DFT results

DFT-HSE06 run on In7P6Sb [R3m] finished: volume = 26.9 Å³/atom
optPBE-vdW run on Hf2ZrAlC4 [Pmmm, No. 47] finished: volume = 12.3 Å³/atom
DFT-HSE06 run on AgAlSe2 [P3m1], +1.5% uniaxial strain along [1-100] finished: volume = 21.6 Å³/atom; vs experimental value: unstrained AgAlSe2 (I-42d): volume = 23.83 Å³/atom (diffraction)
mBEEF run on In2GaP3 [I-4m2], -2.25% biaxial strain in the (001) plane finished: volume = 23.3 Å³/atom
PET-OMAD-S+D3(BJ) (machine-learned potential) run on Mo3S3Se2Te [P3m1], -0.8% uniaxial strain along [1-100] finished: volume = 17.9 Å³/atom
HSEsol run on AuCu2SbS4 [I-42m, No. 121], [001] axis strained uniaxially by +1% finished: volume = 20.2 Å³/atom
DFT-PBEsol run on CsCdYF6 [P312] finished: volume = 21.6 Å³/atom
BLYP run on InAlNSb [P3m1, No. 156] finished: volume = 23.6 Å³/atom
DFT-HSE06 run on MgN6 [Fddd] (remark: doubtful: it relaxed to a cell whose proportions differ from the given one's by over 8%) finished: volume = 18.9 Å³/atom
PET-OMat-S+D3(BJ) (machine-learned potential) run on Sr4TeS3 [Pm-3m, No. 221] finished: volume = 29.5 Å³/atom
PET-MAD-S 1.6 (machine-learned potential) run on Li2O [Fm-3m], +0.5% uniaxial strain along [001] finished: volume = 8.0 Å³/atom; vs experimental value: unstrained Li2O (Fm-3m): volume = 8.18 Å³/atom (diffraction)
DFT-PBEsol run on BaSr2Mg [P4/mmm] finished: volume = 45.6 Å³/atom